First-principles data

compound & method & spin moment per Lu atom [μB] & spin moment per Fe atom [μB] & lab value \\
\hline
cubic Laves phase LuFe2 & PBEsol & 0.21 & 1.63 & ordered moment 1.67 μB (for Fe, polarized neutron scattering) \\